Calculated properties

spinel manganese thiochromite was studied in DFT (r2SCAN), where its largest atomic moment equals 4.14 μB, its magnetisation equals 0.54 T and its lead of parallel spins over the best other order equals -5 meV per magnetic atom. Measurements on MnCr2S4 (Fd-3m) find an ordered moment of 4.7 μB (powder, for Mn, 4.2 K, neutron diffraction) and a net moment of 0.176 μB/atom (roughly, in a non-collinear structure of the Yafet–Kittel type, at 1.8 K, by SQUID magnetometry, on a single crystal).
Within DFT (r2SCAN), an orthorhombic TiPbBa$_{2}$O$_{6}$(010) slab [Amm2, #38] (remark: may be polar) is found to have a surface energy of 1.23 J/m².
orthorhombic Mn$_{2}$LuPbTe$_{8}$ [Amm2, #38] was studied in r2SCAN+rVV10, where its least plasma energy over polarisations equals 0.19 eV, its ratio of the second-greatest to the greatest of the three principal plasma energies equals 0.99, its share of sunlight that a flat surface absorbs equals 50 %, its transmittance of daylight through a film 10 nm thick equals 52 %, its plasmonic quality −ε1/ε2 at 633 nm equals 0.00 and its reflectance at 633 nm equals 25 %.
hexagonal magnesium boron nitride (wavelength: 470, thickness: 500, diameter: 20, bias: 1.2, gap: HSE06, bands: semilocal) was studied in HSE06, without spin-orbit coupling, where its calculated band gap in the photodiode equals 2.59 eV.
Within DFT (r2SCAN), Hf6NbN7 [R3m] is found to have a density of 13.02 g/cm³, an energy above competing phases of 18 meV/atom, a cohesive energy of 7.40 eV/atom and a states at Fermi level of 0.08 per eV per atom.
Within r2SCAN with the gap of HSE06, with independent particles, ZrTiO4 [P2/c] is found to have a film's extinction coefficient k at 193 nm of 1.13 and a film's refractive index n at 193 nm of 2.78.
Within r2SCAN+rVV10, tetragonal ZnCd$_{2}$Hg$_{2}$Te$_{5}$ [I$\bar{4}$m2, #119] is found to have a shear modulus of 15 GPa and a Young's modulus of 40 GPa.
Y3ZrO6 [R-3] was studied in hybrid DFT (HSE06), where its calculated band gap equals 0.45 eV.
Within hybrid DFT (HSE06), monoclinic tantalum oxytribromide [P2$_{1}$/m, #11] is found to have a calculated least direct gap of 3.54 eV.
hexagonal RbB$_{4}$N$_{4}$ [P$\bar{6}$m2, #187] was studied in r2SCAN+rVV10, from the optical spectrum, where its plasma energy of the free electrons equals 2.60 eV.
GeBr2Cl2 [F-43m] was studied in hybrid DFT (HSE06), where its calculated least direct gap equals 3.54 eV and its calculated band gap with spin-orbit coupling equals 3.44 eV.
trigonal Re$_{2}$CrMgLi$_{2}$B$_{6}$P$_{12}$ [P31m, #157] was studied in hybrid DFT (HSE06), where its energy of formation equals -0.47 eV per atom.